Computed values

When NaRhAs in P213 is calculated with r²SCAN, the enthalpy of formation is -0.38 eV per atom. We ran rVV10 on ScHI2 in R3m (+4.5% shear, axes [1-100] and [0001]) and found that its harmonic average of the effective mass of holes over crystal directions is 0.983 m₀, its strain energy is 1.318 meV per atom and its shearing stress (τ) is 0.405 GPa. When Bi4In4Se8TeS3 in Pm is calculated with rev-vdW-DF2, the electron band mass is 0.12 m₀. When TiCoGe in Pnma is calculated with SevenNet-l3i5 (machine-learned potential), the frequency of the lowest Γ-point optical mode (negative values denote imaginary frequencies) is 83.99 cm-1. When SrCaZn2Cl8 in I-4 is calculated with r²SCAN, the lattice constant a is 6.428 Å, the unit-cell edge length c is 14.17 Å, the density is 3.074 g cm⁻³ and the average nearest-neighbor distance is 2.390 Å. We ran PBEsol on Pu4LaCo3 in I4/mcm (remark: doubtful) and found that its V/N is 19.3 Å³ per atom. When Ti2P2O9 in P21/c (under uniaxial strain of +0.8% in the [010] direction) is calculated with MACE-MPA-0 (machine-learned potential), the V/N is 16.3 Å³ per atom. As measured, unstrained Ti2P2O9 (P-1) has a volume of 14.88 Å³/atom (diffraction). When Cu2CdGeS2Te2 in Fmm2 is calculated with PBEsol, the V/N is 23.4 Å³ per atom. We ran PBEsol on CoGe2 in I4/mcm and found that its V/N is 13.5 Å³ per atom. When Na4UO5 in I4/m (under uniaxial strain of +1.5% in the [001] direction) is calculated with PET-OMat-S (machine-learned potential), the strain energy is 1.125 meV per atom and the uniaxial stress (tension positive) is 1.734 GPa. We ran PBE+U on CuCoVO4 in Cmcm and found that its enthalpy of formation is -1.68 eV per atom. We ran r2SCAN-L on Co2AuCu2In in P3m1 (at a pressure of 4 GPa) and found that its average DOS within approximately ±0.2 eV of the Fermi level is 0.729 states/eV per atom, its spin polarization P close to the Fermi level is -51.74 % and its maximum site-projected spin moment is 1.233 μ_B. When Ga2SbAs in Ima2 is calculated with LDA (remark: doubtful: it includes the strain energy of another functional's geometry), the enthalpy of formation is -0.11 eV per atom. When Zr3SSe2Te3 in P3m1 is calculated with rev-vdW-DF2, the V/N is 27.2 Å³ per atom. When BiTe in P63/mmc is calculated with MS1, the enthalpy of formation is 0.00 eV per atom. As measured, BiTe (P-3m1) has a formation enthalpy of -34 kJ/mol (298 K, EMF of concentration cells). When Ba4Zr3O10 in I4/mmm (at a pressure of 8 GPa) is calculated with HSE06, the theoretical E_gap is 4.81 eV. When CsScSSe in R3m is calculated with PBEsol, the elastic stiffness constant C13 is 26.99 GPa, the elastic stiffness constant C33 is 101.3 GPa, the elastic stiffness constant C44 is 29.54 GPa, the Hill-averaged Poisson ratio is 0.247, the longitudinal wave speed cL in a polycrystal is 4.322 km s⁻¹ and the polycrystalline shear wave velocity is 2.506 km s⁻¹. We ran PET-OMat-S (machine-learned potential) on PbSn2Be2Te5 in I4mm and found that its frequency of the lowest Γ-point optical mode (negative values denote imaginary frequencies) is -316.6 cm-1. When Ni2Pd4Cu3Sn3 in P3m1 is calculated with PBEsol, the average DOS within approximately ±0.4 eV of the Fermi level is 0.484 states/eV per atom. We ran r²SCAN on AlB2P2Sb in P3m1 and found that its density is 3.824 g cm⁻³, its average nearest-neighbor distance is 2.130 Å, its lattice constant a is 3.604 Å, its unit-cell edge length c is 8.971 Å and its mean Al-site bond distance (CN = 4) is 2.307 Å. When Hg2SO4 (mercurous sulfate) in P2/c (under uniaxial strain of -0.8% in the [010] direction) is calculated with r2SCAN+D3(BJ), the first-shell S bond distance (max.) is 1.508 Å. We ran BLYP on AgCo3Al4 in P4/mmm and found that its average DOS within approximately ±0.2 eV of the Fermi level is 0.489 states/eV per atom. We ran GLLB-SC on C14H18Br2N2Pd in P-1 (at a pressure of 6 GPa) (remark: doubtful) and found that its electron band mass is 4.43 m₀. We ran r²SCAN on Ir2CoNiAl4 in P4mm and found that its lattice constant a is 2.937 Å, its unit-cell edge length c is 11.65 Å, its density is 10.07 g cm⁻³ and its average nearest-neighbor distance is 2.517 Å.